DFT results

| Crystal | Symmetry | System | Theory | Remark | Volume [Å³/atom] | experiment |
|---|---|---|---|---|---|---|
| GeSSe | P3m1, #156 | - | DFT-LDA | - | 20 | - |
| Nb2CoInS2 | Pm, #6 | -1.5% biaxial strain in the (001) plane | DFT (PBE) | - | 16 | - |
| monoclinic InSe | C2/m | at 1.5 GPa | vdW-DF-cx | - | 25 | - |
| BaTiO2S | P4/mmm, #123 | at 5 GPa | MACE-MPA-0+D3(BJ) (machine-learned potential) | - | 15 | - |
| MgZnO2 | P3m1 | +2% biaxial strain in the (0001) plane | CHGNet 0.3.0 (machine-learned potential) | - | 12 | - |
| PtSn4 | Ccce | +1.5% biaxial strain in the (001) plane | rSCAN | - | 24 | unstrained PtSn4 (Ccce): volume 23.39 Å³/atom (diffraction) |
| Ni3AgCu2Bi2 | Pmm2, #25 | -2.4% uniaxial strain along [010] | SevenNet-0 (machine-learned potential) | doubtful: it relaxed to a cell whose proportions differ from the given one's by over 8% | 17 | - |
| YScF6 | P-3m1 | - | PET-MAD-S 1.6 (machine-learned potential) | - | 13 | - |
| WP | P-6m2, #187 | at 2.5 GPa | PET-OMat-S (machine-learned potential) | - | 14 | WP (Pnma) at ambient pressure: volume 14.39 Å³/atom (diffraction) |
| ordered Cd0.5Zn0.5S | P3m1, #156 | +4.5% biaxial strain in the (11-20) plane | Stillinger-Weber (force field) | - | 23 | - |
| ordered Sn0.125Ge0.25Si0.625 | P3m1, #156 | - | GFN1-xTB (tight binding) | - | 24 | - |
| ordered In0.5Ga0.25Al0.25Sb | Pm, #6 | -1.6% biaxial strain in the (100) plane | DFT (PBEsol) | - | 31 | - |
| Hf2NbTi2C5 | Imm2 | +1% biaxial strain in the (001) plane | PET-OMat-S (machine-learned potential) | - | 12 | - |
| Eu2Cu9Mn3As7 | Pm, #6 | - | PBE+U | - | 16 | - |
| KScHf2O6 | Amm2 | - | SevenNet-0+D3(BJ) (machine-learned potential) | - | 14 | - |
| Ga2AlAsSb2 | Imm2, #44 | -1% biaxial strain in the (001) plane | DFT (PBE) | - | 27 | - |
| ordered Sn0.5Ge0.25Si0.25O2 | Cmm2, #35 | - | DFT (PBE) | - | 11 | - |
| Al2O3 | R3m, #160 | - | PET-MAD-S 1.6+D3(BJ) (machine-learned potential) | - | 9 | Al2O3 (R-3c): volume 8.50 Å³/atom (diffraction) |
| Mg6LaAg | Amm2, #38 | at 1.5 GPa | DFT (PBE) | - | 24 | - |
| FeNiB2 | I-4m2, #119 | -1.5% biaxial strain in the (110) plane | DFT (PBEsol) | - | 8 | - |
| K3CrF7 | P4/mbm, #127 | spins alternating (100) planes | DFT (PBE) | - | 17 | - |
| ordered Zn0.5Cd0.5Bi2O6 | Pm, #6 | - | DFT (PBE) | - | 14 | - |
| Ga5AlAs5Bi | P3m1 | - | optB88-vdW | - | 26 | - |
| Cs3PtO2 | P42/mnm, #136 | - | MACE-MPA-0 (machine-learned potential) | - | 29 | - |